We ran HSE06 hybrid DFT on α-RbYW2O8 and found that its atomic volume is 13.4 Å³ per atom. When tetragonal CsKLi2Br4 (I-4) is calculated with r2SCAN meta-GGA, the mass density is 3.19 g cm⁻³, the energy relative to the most stable decomposition products is 44 meV atom⁻¹ and the energy of cohesion is 3.09 eV atom⁻¹. We ran RPBE on tetragonal LaIrSi3 (I4mm) (compare: mixture) and found that its RPBE equilibrium volume is 18.58 Å³ per atom and its formation energy computed using the RPBE functional is -0.828 eV atom⁻¹. Experiment gives it a volume of 17.99 Å³/atom (diffraction). We ran r2SCAN meta-GGA on monoclinic V4Os2BeSi (C2) and found that its magnetic moment per atom is 0.00 μB/atom. We ran HSE06+D3 on orthorhombic VO (Pmmn) and found that its calculated lowest direct bandgap is 3.46 eV and its mass density is 5.88 g cm⁻³. In the lab, VO (cubic, defect NaCl type, Fm-3m) shows a density of 5.76 g/cm³. When monoclinic FeReF7 (Cm) is calculated with GGA-PBE, the magnetization μ_0M (PBE) is 0.18 T. When monoclinic Fe2SeS3 (Pc) is calculated with HSE06 hybrid DFT, the calculated lowest direct bandgap is 2.57 eV. We ran constrained RPA (on PBEsol's bands without spin) on triclinic AgZrF6 (P-1) and found that its U_cRPA (frontier d bands) is 2.1 eV, its cRPA U/W ratio of the frontier d bands is 4.25 and its ion-to-ion electron-transfer cost over the orbitals' spread due to hopping is 5.06. When trigonal Mn2Co3Ga (P-3m1) is calculated with r2SCAN meta-GGA, the maximum local magnetic moment is 3.28 μB, the magnetization is 0.00 T, the unsigned degree of spin polarisation at EF is 0.0 % and the energy of the lowest non-ferromagnetic order relative to the ferromagnetic state is -6 meV per magnetic atom. We ran r2SCAN meta-GGA on cubic perovskite RbPaO3 and found that its calculated energy gap is 3.38 eV. When cubic GaP (I-43d) is calculated with HSE06 hybrid DFT, the calculated energy gap is 1.97 eV. As measured, GaP (zinc blende, F-43m) has a band gap of 2.26 eV (indirect). We ran r2SCAN+rVV10 on NiZrS2 (P2/m) and found that its calculated energy gap is 0.00 eV. We ran DD-r2SCANH with spin-orbit coupling on orthorhombic Na2CuAs (Cmcm) and found that its calculated energy gap is 1.38 eV. We ran r2SCAN meta-GGA on orthorhombic GdPd7B2 (C222) and found that its spin polarization P of the electric current (P < 0 for minority spin) is 0.0 %. When rhombohedral Cs2Au3S2F (R-3m) is calculated with GGA-PBE, the E_form is -0.92 eV atom⁻¹. When orthorhombic NbON (Pmmn) is calculated with r2SCAN+rVV10, the atomic volume is 11.9 Å³ per atom. Experimentally, NbON (P21/c) has a volume of 10.65 Å³/atom (diffraction).